Simulation summary

crystal	space group	system	functional	remark	result	experiment
BaCd3Pt	I4mm	on the lattice of BaPtIn3	DFT (r2SCAN)	-	average DOS within approximately ±0.2 eV of the Fermi level 0.505 states/eV per atom	-
Ca2ZrTiN4	P4mm	-	DFT-PBEsol	-	min. optical phonon freq. at Γ (imag. as negative) 72.65 cm-1	-
Br6Li2Mo	R-3	-	rVV10	-	mean atomic volume 25.4 Å3/atom	-
Ba3MgO	Pm-3m	+2% biaxial strain in the (001) plane, other dimensions held	hybrid DFT (HSE06)	-	min. optical phonon freq. at Γ (imag. as negative) -77.37 cm-1	-
HKSe	R3m	-	mTASK	-	electron band mass 0.87 mₑ	-
omeiite (OsAs2)	Pnnm	-	mTASK	-	calculated Eg 0.95 eV	optical gap 0.9 eV (at 300 K, by optical reflection, on a polycrystal)
Al2AsB2Bi3	C2	-	DFT-PBEsol	-	mean atomic volume 23.4 Å3/atom	-
Ag2HgS4Sn	I-42m	-	HISS	-	calculated Eg 1.54 eV	Ag2HgS4Sn (orthorhombic): band gap 1.45 eV (77 K)
Al3As3Ga2P2	R3m	-	DFT-PBEsol	-	isotropic aggregate VS 3.365 km s⁻¹; θD^el 398.6 K	-
RuZn2	P4/mmm	-	hybrid DFT (HSE06)	-	mean atomic volume 17.2 Å3/atom	-
TaRe3	P4/nmm	-	DFT-PBEsol	-	mean atomic volume 15.3 Å3/atom	-
HgMg2O3	P42/mmc	-	hybrid DFT (HSE06)	-	calculated direct band gap 1.984 eV	-
Ga6HfY	P4/mmm	-	DFT-PBEsol	without LO-TO splitting	highest phonon wavenumber at q = 0 (without LO–TO splitting) 223 cm-1	-
BeS4Zn3	P-4m2	-	r²SCAN+D3(BJ)	-	reciprocal of the direction-averaged inverse hole effective mass 0.446 mₑ	-
D03 trimanganese silicide	-	-	DFT-PBEsol	doubtful	mean atomic volume 10.8 Å3/atom	volume 11.67 Å³/atom (diffraction)
Cs2SrCdCl6	Fm-3m	-1.6% biaxial strain in the (110) plane	hybrid DFT (HSE06)	-	mean atomic volume 32.4 Å3/atom	-
Bi3BrI2Sr6	C2/m	-	hybrid DFT (HSE06)	-	maximum zone-centre vibrational frequency of the computational cell 132.9 cm-1; ΔE_mix vs. R-3m Sr2BiI and R-3m Sr2BiBr 3.538 meV per atom	-
Ge2S2Se4Sn	P3m1	-	rVV10	doubtful: differences from other cells or methods may come from unequal k-meshes, smearings or other settings; without LO-TO splitting	highest phonon wavenumber at q = 0 (without LO–TO splitting) 308 cm-1	-
C4Mo2TaW	P3m1	-	AM05	doubtful: it includes the strain energy of another functional's geometry	E_f -0.21 eV per atom	-
HfRuNiZn	Pmmm	-	DFT-PBEsol	-	isotropic Poisson ratio (VRH) 0.317; longitudinal wave velocity of the polycrystalline aggregate 4.980 km s⁻¹; isotropic aggregate VS 2.578 km s⁻¹; θD^el 356.1 K	-
GePdS4	P2/m	at 4 GPa	rVV10	doubtful: it relaxed to a cell whose proportions differ from the given one's by over 8%	mean atomic volume 18.5 Å3/atom	-
Mg2Rh2P	P4/mbm	-	DFT (r2SCAN)	-	calculated Eg 0.00 eV	-
MoPt2	Immm	-1% uniaxial strain along [010]	PET-OMAD-S (machine-learned potential)	without LO-TO splitting	highest phonon wavenumber at q = 0 (without LO–TO splitting) 190 cm-1	-
Cd2Be2S3Se	Amm2	at 7.5 GPa	CAM-B3LYP	-	calculated Eg 5.52 eV	-
Bi2La2PSbY2	P2/m	+2.4% biaxial strain in the (100) plane	DFT (LDA)	-	average DOS within approximately ±0.2 eV of the Fermi level 0.170 states/eV per atom; ΔE vs. the undeformed cell 9.622 meV per atom; average in-plane stress (tensile positive) 2.145 GPa	-
YAu5As	P4/mmm	-	MACE-MPA-0 (machine-learned potential)	-	Hill shear modulus 7.04 GPa; isotropic Young's modulus in the Voigt–Reuss–Hill (VRH) scheme 20.51 GPa; elastic stiffness constant C11 94.41 GPa; elastic stiffness constant C12 79.51 GPa; elastic stiffness constant C13 71.50 GPa; elastic stiffness constant C33 91.46 GPa	-
Hf2Se4BrCl3	P1	-	HSE06+D3(BJ)	-	calculated Eg 2.19 eV	-
Sc2S3	Pbcn	-	DFT (r2SCAN)	-	calculated Eg 1.60 eV	Sc2S3 (Fddd): band gap 2.8 eV
CsKS	P42/mmc	on the lattice of CsRbS	GAM	without LO-TO splitting	highest phonon wavenumber at q = 0 (without LO–TO splitting) 157 cm-1	-
KNbO6Sc2	R3	-	MACE-MPA-0 (machine-learned potential)	-	E_f -3.06 eV per atom	-
sphalerite zinc telluride	-	+1.6% uniaxial strain along [111]	DFT-PBEsol	without LO-TO splitting	highest phonon wavenumber at q = 0 (without LO–TO splitting) 181 cm-1	unstrained ZnTe (zinc blende, F-43m): highest zone-centre phonon 177 cm⁻¹ (single crystal, 300 K, off-resonance Raman)
ordered InAs0.8P0.2	Imm2	-	MACE-MPA-0 (machine-learned potential)	-	E_f -0.24 eV per atom	-